First-principles data

crystal, space group, functional, remark, result, experiment
CsSnBr2Cl, P21/c, r2SCAN+rVV10, -, volumetric mass density 4.09 g/cc; formation energy with respect to competing phases 4 meV/atom; cohesive energy (E_coh) 3.18 eV atom⁻¹, -
orthorhombic CsNaTiO3, "Cmcm, orthorhombic", r²SCAN, without LO-TO splitting, highest-frequency Γ mode without LO–TO splitting 806 cm-1, -
monoclinic Na3Mg2TaO6, "C2/m, monoclinic", r²SCAN, -, low-frequency dielectric constant 11.1, -
orthorhombic Na3AgS2, "Ibam, orthorhombic", "a calculation of effective masses (r2SCAN on HSE06's structure, without spin-orbit coupling)", -, average hole effective mass (r2SCAN) 1.62 m0; electron DOS mass 0.41 m0; smallest principal value of the conduction-band effective mass tensor 0.37 m0; maximum directional electron effective mass 0.48 m0; energy separation to the next conduction band at the CBM 0.77 eV; valence-band DOS effective mass 2.65 m0, -
monoclinic AgPO3, "P2_1/c, monoclinic", HSE06, -, calculated bandgap energy 3.53 eV, -
orthorhombic PbCN2, "Pnma, orthorhombic", r2SCAN+rVV10, -, electron DOS mass 0.89 m0; smallest principal value of the conduction-band effective mass tensor 0.45 m0; maximum directional electron effective mass 0.65 m0; energy separation to the next conduction band at the CBM 0.00 eV; valence-band DOS effective mass 4.49 m0; hole effective mass in the lightest direction 0.44 m0, -
tetragonal CuHgSe2, "P-4m2, tetragonal", r²SCAN, -, volumetric mass density 7.20 g/cc; formation energy with respect to competing phases 41 meV/atom; cohesive energy (E_coh) 2.54 eV atom⁻¹; density of states at the Fermi level 0.79 per eV per atom, -
monoclinic SrAl4O7, "C2/c, monoclinic", HSE06, -, calculated bandgap energy 5.59 eV, "SrAl4O7 (C2/c): optical gap = 5.11 eV (powder, doped with 15% Dy3+, combustion synthesis, UV absorption)"
YNbO4, P2/c, r²SCAN, -, volumetric mass density 5.57 g/cc; formation energy with respect to competing phases -109 meV/atom; cohesive energy (E_coh) 7.11 eV atom⁻¹, YNbO4 (C2/c): density = 5.52 g/cm³
Hf2Cl7, C2, r²SCAN, -, high-frequency dielectric constant 3.71, -
NbZn2Al, P4/mmm, r²SCAN, -, hyperbolic bandwidth 0.00 eV; chroma √(a*² + b*²) 2; L* colour parameter 73; colour coordinate a* -2; CIE 1976 colour parameter b* 0.00; minimum plasma energy over polarizations 4.80 eV, -
cubic Ta2CrRu, "Fm-3m, cubic", GGA-PBEsol, -, bulk resistivity at room temperature 8.9 uOhm cm, -
monoclinic ordered In1.5Al0.5Se2.5S0.5, "Pm, monoclinic", r2SCAN+rVV10, -, cell volume per atom 25.8 A^3/atom, -
cubic ordered LiBa0.75Sr0.25F3, "Im-3m, cubic", GGA-PBEsol, without LO-TO splitting, highest-frequency Γ mode without LO–TO splitting 458 cm-1, -
orthorhombic Cs2Pd3S4, "Fmmm, orthorhombic", r²SCAN, -, cell volume per atom 27.0 A^3/atom, Cs2Pd3S4 (C2/m): volume = 25.94 Å³/atom (diffraction)
CuPt-type In0.5Ga0.5As, -, r2SCAN+rVV10, -, formation energy from the elements -0.37 eV atom⁻¹, -
MoPoSe2, P-6m2, r2SCAN+rVV10, -, cell volume per atom 24.9 A^3/atom, -
Cs2Pb2O3, I213, "at 0 K, r2SCAN", -, largest clamped electro-optic coefficient 0.87 pm/V; highest clamped EO figure of merit n³r 7.7 pm/V; clamped n³r/ε in the optimal direction (ε parallel to the applied field) 0.84 pm/V, -
hexagonal ThGa2, "P6/mmm, hexagonal", GGA-PBEsol, -, "resistivity of a square wire of width 8 nm at 300 K, including spin-orbit coupling 58.8 uOhm cm", -
monoclinic Cs2S2O3·H2O, "C2/m, monoclinic", r2SCAN+rVV10, -, calculated smallest valence-to-conduction band separation at the same k-point 4.75 eV, -
GdFeO3-type BaZrS3, -, "r2SCAN+rVV10, averaged at 300 K", -, avg. m_h* 1.69 m0, -
TiOF2, P4mm, the Bethe-Salpeter equation (on r2SCAN's bands), -, Bethe-Salpeter binding energy E_b of the first singlet exciton 2.536 eV; first bright exciton energy above S_1 1139 meV; total oscillator strength f_tot of the first bright exciton 0.18 per nm³; singlet–triplet energy gap ΔE_ST 326.6 meV, -
Sc2Ni3Si, P63/mmc, "r2SCAN, from the optical spectrum", -, "ω_p,intra 3.17 eV", -
wurtzite MnO, "P6_3mc, hexagonal", HSE06, -, calculated bandgap energy 1.97 eV, MnO (Fm-3m): band gap = 3.6 eV (298 K)